We ran r2SCAN on Sm₃SnN (Pm3̄m, no. 221) (remark: 4f moments left out) and found that its magnetic moment per atom is 0.00 μ_B/atom.
When V_Ti in tetragonal Zn₂TiO₄ is calculated with r2SCAN, against HSE06's band edges, the donor ionization energy is 3.00 eV, the acceptor transition level relative to the valence band maximum is 1.24 eV and the depth of the defect's deepest level from the nearer band edge is 1.98 eV.
Experimentally, GaS (3-layer polytype, R-3m) has a band gap of 2.55 eV (film, room-temperature photoluminescence). We ran HSE06 on GaS (R3̄m, no. 166) and found that its theoretical smallest direct gap is 2.58 eV and its bandgap calculated with spin–orbit coupling (SOC) is 2.41 eV.
We ran r2SCAN on Si₃As₄ (I4̄2m, no. 121) and found that its magnetic moment per atom is 0.00 μ_B/atom.
When MgGa₂GeN₄ (Pmn2₁, no. 31) is calculated with r2SCAN, with faces that a learned potential relaxed and DFT didn't, the E_form of a 5 nm particle from MLFF-relaxed slabs not re-relaxed in DFT is -0.480 eV per atom.
When a (201̄)-oriented surface of Sr₇W₄O₁₉ (C2/m, no. 12) is calculated with r2SCAN+rVV10, the surface energy is 0.90 J/m².
When the (100) surface of Y2Mo3Si4 (P21/c) is calculated with r2SCAN, the surface energy is 1.62 J/m².
We ran r2SCAN on a (311)-oriented surface of AsTe (Fm3̄m, no. 225) and found that its vacuum work function is 4.39 eV.
When DyAgSb₂ (P4/nmm, no. 129) is calculated with r2SCAN+rVV10, the shear modulus is 35 GPa and the Young's modulus is 91 GPa.
When Co2Al9 (P21/c) is measured, the cohesive energy is 3.88 eV per atom (derived from measured elemental cohesive energies and formation heat). When Co2Al9 (P21/c) is measured, the density is 3.572 g/cm³ (X-ray). When Co2Al9 (P21/c) (no spin) is calculated with r2SCAN+rVV10, the mass density is 3.72 g/cm3, the cohesive energy E_c is 4.25 eV per atom and the Fermi-level density of states is 0.228 per eV per atom.
We ran r2SCAN+rVV10 on a (100)-oriented surface of AgSe₂ (Pa3̄, no. 205) and found that its vacuum work function is 5.25 eV.
When Sc2AlSe (Cmcm) is calculated with r2SCAN, the shear modulus is 45 GPa and the Young's modulus is 113 GPa.